Computed values

Crystal & Symmetry & System & Theory & Result & expt. \\
\hline
hcp Tm & P63/mmc & - & vdW-DF-cx & bulk modulus 49 GPa & bulk modulus = 44.5 GPa (CRC handbook value) \\
monoclinic CoP₂ (cobalt diphosphide) & P2₁/c & using the r²SCAN-relaxed structure & HSE06 & calculated least direct gap 0.77 eV & band gap = 0.34 eV (powder, temperature dependence of resistivity) \\